{"formula": "Hf4N2O5", "sg": "No. 108", "xc": "DFT-HSE06", "average volume per atom [Å3/atom]": 11.7}
{"formula": "Mn13Co2", "sg": "No. 12", "case": "at 5 GPa", "xc": "DFT-r2SCAN", "remark": "doubtful", "average volume per atom [Å3/atom]": 12.4}
{"formula": "ZrTaHf6", "sg": "No. 38", "xc": "DFT-HSE06", "average volume per atom [Å3/atom]": 22.2}
{"formula": "PbGe14Si", "sg": "No. 156", "xc": "DFT-r2SCAN", "average volume per atom [Å3/atom]": 23.6}
{"formula": "NpRu2Si2", "sg": "No. 139", "xc": "DFT (LDA)", "average volume per atom [Å3/atom]": 15.8, "experiment": "volume 16.33 Å³/atom (diffraction)"}
{"formula": "CaTl2Bi2", "sg": "No. 194", "xc": "DFT-HSE06", "average volume per atom [Å3/atom]": 36.4}
{"formula": "PbCdF4", "sg": "No. 123", "xc": "SevenNet-0 (machine-learned potential)", "average volume per atom [Å3/atom]": 15.6}
{"formula": "Mg3BeN2O", "sg": "No. 123", "xc": "DFT-HSE06", "average volume per atom [Å3/atom]": 10.2}
{"formula": "Co2PdSiO4", "sg": "No. 42", "case": "+3% biaxial strain in the (001) plane", "xc": "DFT-r2SCAN", "average volume per atom [Å3/atom]": 11.9}
{"formula": "C6H11NO5", "sg": "No. 1", "case": "+0.5% uniaxial strain along [010]", "xc": "r2SCAN+D3(BJ)", "average volume per atom [Å3/atom]": 7.9, "experiment": "unstrained C6H11NO5 (P1): volume 8.15 Å³/atom (150 K, diffraction)"}
{"formula": "Mg4ZnS5", "sg": "No. 160", "case": "-1.5% uniaxial strain along [11-20]", "xc": "DFT-r2SCAN", "average volume per atom [Å3/atom]": 21.8}
{"formula": "AuGeSb", "sg": "No. 216", "case": "+2% uniaxial strain along [110]", "xc": "MS2", "average volume per atom [Å3/atom]": 22.8}
{"formula": "Hf2Zr2CN3", "sg": "No. 166", "xc": "vdW-DF-cx", "average volume per atom [Å3/atom]": 11.9}
{"formula": "CsICl6", "sg": "No. 148", "xc": "DFT (LDA)", "average volume per atom [Å3/atom]": 27.0}
{"formula": "Pb3Cd2S3Te2", "sg": "No. 160", "case": "+1.5% uniaxial strain along [1-100]", "xc": "DFT-HSE06", "average volume per atom [Å3/atom]": 27.0}
{"formula": "PbSn4MgSe6", "sg": "No. 10", "xc": "optB88-vdW", "average volume per atom [Å3/atom]": 27.9}
{"formula": "Ba2Sr2Se3Te", "sg": "No. 47", "case": "+2% biaxial strain in the (001) plane", "xc": "DFT-PBEsol", "average volume per atom [Å3/atom]": 35.4}
{"formula": "C3H6Cl6Si3", "sg": "P-1", "case": "at 2 GPa", "xc": "HSE06+D3(BJ)", "average volume per atom [Å3/atom]": 14.5, "experiment": "C3H6Cl6Si3 (P-1) at ambient pressure: volume 17.37 Å³/atom (293 K, diffraction)"}
{"formula": "HfZrGeO6", "sg": "No. 156", "xc": "DFT-r2SCAN", "average volume per atom [Å3/atom]": 10.2}
{"formula": "Sc2MnPt9", "sg": "No. 139", "xc": "DFT-r2SCAN", "remark": "not the ground state", "average volume per atom [Å3/atom]": 15.5}
{"formula": "Sr2Pt6Si", "sg": "No. 12", "case": "+3% uniaxial strain along [100]", "xc": "DFT-r2SCAN", "average volume per atom [Å3/atom]": 18.8}
{"formula": "MoNi9Sb2", "sg": "No. 123", "xc": "DFT-PBEsol", "average volume per atom [Å3/atom]": 12.2}
{"formula": "Pb2CdBeS4", "sg": "P3m1", "xc": "DFT-r2SCAN", "average volume per atom [Å3/atom]": 26.2}
{"formula": "SrSi6", "sg": "No. 123", "xc": "DFT-r2SCAN", "average volume per atom [Å3/atom]": 19.5}